PET-MAD-S 1.6 (machine-learned potential) gives Ca3AuN [Pm-3m] (-2.4% uniaxial strain along [001]) (remark: without LO-TO splitting) a highest zone-center phonon of 407 cm-1. PBEsol gives orthorhombic TiNbWAl [Cmm2] a density of states within about 0.4 eV of the Fermi level of 0.577 states/eV per atom. PBEsol predicts that trigonal Mg3Cd2ZnS6 [P3m1] has a formation energy of -1.1 eV/atom. PBEsol predicts that zinc-blende InSb [F-43m] (uniaxial strain ∥ [110]: +3.6%) (remark: without LO-TO splitting) has a highest zone-center phonon of 174 cm-1. Experiment gives unstrained InSb (F-43m) a highest zone-centre phonon of 184.8 cm⁻¹. HSE06 gives monoclinic SrS2 [C2/c] a computed band gap of 2.6 eV. Measurements on SrS2 (C2/c) find a band gap of 2.47 eV (nanostructure, diffuse reflectance). SevenNet-l3i5 (machine-learned potential) gives orthorhombic Ge3Si [Pmma] a volume of 23 Å³/atom. DD-r²SCANH predicts that cubic Hf4Au4InGa3 [P-43m] has a computed band gap of 0.8 eV. rVV10 gives 1T-NbTe2 [P-3m1] (uniaxial strain ∥ [11-20]: +0.75%) (remark: without LO-TO splitting) a highest zone-center phonon of 243 cm-1. Measurements on unstrained NbTe2 (monoclinic distorted 1T, C2/m) find a highest zone-centre phonon of 254.1 cm⁻¹ (Raman spectroscopy). mBEEF gives tetragonal K4Rb2Au4BrCl [I-4m2] a volume of 34 Å³/atom. PBEsol gives LiZrAsO5 [C2/c] (remark: doubtful) a hole mass (harmonic mean over directions) of 0.737 m_e. LDA predicts that monoclinic Li2Ta3Nb3O16 [C2] has a hole mass (harmonic mean over directions) of 1.886 m_e. AM05 predicts that monoclinic Ca4ZnCuO6 [C2/m] (remark: doubtful: the gap is so narrow that the bands may be inverted) has an electron effective mass of 1.70 m_e.